Simulation summary

crystal, space group, system, functional, result, measured
ThRhPtGaSi, Cmme, no spin, r2SCAN, mean atomic volume 18.2 Å3/atom, -
formic acid (CH2O2), -, -, r²SCAN+rVV10, mean atomic volume 9.1 Å3/atom, -
monoclinic TiKCl3, #15, -, r²SCAN+U+rVV10, calculated density 2.53 g/cm^3; energy relative to competing phases -16 meV per atom, -
tetragonal Al2Pd2Sr, #139, -, r2SCAN, calculated density 5.72 g/cm^3; energy relative to competing phases 58 meV per atom; E_coh 4.16 eV atom⁻¹; electronic DOS g(EF) 0.51 per eV per atom, -
Fe3TaO6, P1, start: HSE06, DFT (HSE06), energy gap Eg of the HSE06 starting point for one-shot GW 1.70 eV, -
monoclinic BiKClF6, #8, -, a fit to the RPA's screening (on r²SCAN's bands), inverse screening length 1.30 Å⁻¹, -
monoclinic Rh2ZnTe4, #12, spin polarisation off, r2SCAN, elastic shear modulus 31 GPa; modulus of elasticity 80 GPa, -
Tl2Hg3Se4, C2/c, -, HSE06+D3, mean atomic volume 26.5 Å3/atom, "volume 27.26 Å³/atom (293 K, diffraction)"